Cr<sub>2</sub>HF<sub>7</sub> (I4<sub>1</sub>md) by r2SCAN+U -> net magnetic moment μ 0.0 μ_B/atom
rutile FeO<sub>2</sub> by DFT (r2SCAN) -> formation energy per atom -1.4 eV/atom
promethium bismuth oxide PmBiO<sub>3</sub> (C2) by DFT (r2SCAN) -> average volume per atom 15 Å^3/atom
LiPdCuAu intermetallic (P4/nmm) by DFT (r2SCAN) -> mass per unit volume 11.30 g/cm^3, energy above the lowest-energy combination of other phases 42 meV atom⁻¹, cohesion energy 3.54 eV/atom, N(E<sub>F</sub>) 0.24 per eV per atom
SrHfF6 (Cmme) by hybrid DFT (HSE06) -> formation energy per atom -4.0 eV/atom
Zn<sub>2</sub>P<sub>2</sub>S<sub>6</sub> (C2/m) by HSEsol -> net magnetic moment μ 0.0 μ_B/atom
lanthanum manganese silicide LaMn<sub>2</sub>Si<sub>2</sub> (I4/mmm) by DFT (r2SCAN) -> site magnetic moment (max.) 3.53 Bohr magnetons, μ_0M_s 0.00 T, spin polarization ratio at the Fermi energy (absolute value) 0.0 %, energy of the lowest non-ferromagnetic order relative to the ferromagnetic state -127.2 meV per magnetic atom; vs experiment: ordered moment 2.74 μB (for Mn, 4.2 K, neutron powder diffraction), net moment 0.688 μB/atom (give or take 0.08, the ferromagnetic component of a canted order, at 3 K, by neutron diffraction, on a powder)
iron cobalt silicide Fe<sub>5</sub>Co<sub>8</sub>Si<sub>3</sub> (Pm-3m) by DFT (r2SCAN) -> average volume per atom 11 Å^3/atom
lithium barium tantalum oxide LiBaTaO<sub>4</sub> (P4/nmm) by DFT (r2SCAN) -> net magnetic moment μ 0.0 μ_B/atom
CsInSnTe4 (I-4) by r2SCAN+rVV10 -> average volume per atom 44 Å^3/atom
In<sub>3</sub>PH<sub>2</sub>Te<sub>3</sub> (P1) by DFT (r2SCAN) -> mass per unit volume 4.50 g/cm^3, cohesion energy 2.71 eV/atom
Gd<sub>8</sub>Mg<sub>5</sub>Ni<sub>4</sub> intermetallic (P2/m) by DFT (r2SCAN) -> average volume per atom 25 Å^3/atom